{"compound": "VMoGeSi₃", "space_group": "Amm2", "method": "DFT-PBEsol", "volume per atom [Å³/atom]": 13.3}
{"compound": "SnSi₄C₃Ge₂", "space_group": "R3m", "system": "at 2 GPa", "method": "PET-MAD-S 1.6 (machine-learned potential)", "volume per atom [Å³/atom]": 15.1}
{"compound": "PdPt", "space_group": "P3̄m1", "method": "DFT-PBE", "volume per atom [Å³/atom]": 15.5}
{"compound": "Ti₄CN₃", "space_group": "R3̄m", "method": "DFT-PBEsol", "volume per atom [Å³/atom]": 9.5}
{"compound": "wurtzite GaN", "method": "GFN1-xTB (tight binding)", "volume per atom [Å³/atom]": 13.0, "experiment": "volume 11.52 Å³/atom (diffraction)"}
{"compound": "Mo₂Co", "space_group": "Fm3̄m", "method": "SevenNet-0 (machine-learned potential)", "volume per atom [Å³/atom]": 15.7}
{"compound": "ordered Cd₀.₇₅Hg₀.₂₅Te", "space_group": "Pm", "method": "DFT-PBE", "volume per atom [Å³/atom]": 36.4}
{"compound": "Ba2SiGeF12", "space_group": "C2/m", "method": "DFT-PBEsol", "volume per atom [Å³/atom]": 13.4}
{"compound": "tetragonal BaTiO₃", "system": "+1.5% (001) biaxial strain", "method": "DFT-PBEsol", "volume per atom [Å³/atom]": 12.9, "experiment": "unstrained BaTiO3 (P4mm): volume 12.85 Å³/atom (diffraction)"}
{"compound": "ordered W₀.₇₅Mo₀.₂₅Te₂", "space_group": "P6̄m2", "system": "-1.5% (0001) biaxial strain", "method": "rev-vdW-DF2", "volume per atom [Å³/atom]": 24.9}
{"compound": "NbMoN₂", "space_group": "P3̄m1", "system": "at 15 GPa", "method": "DFT (LDA)", "volume per atom [Å³/atom]": 9.7}
{"compound": "Ta₂NbMoP₄", "space_group": "Pmm2", "method": "DFT (r2SCAN)", "volume per atom [Å³/atom]": 15.5}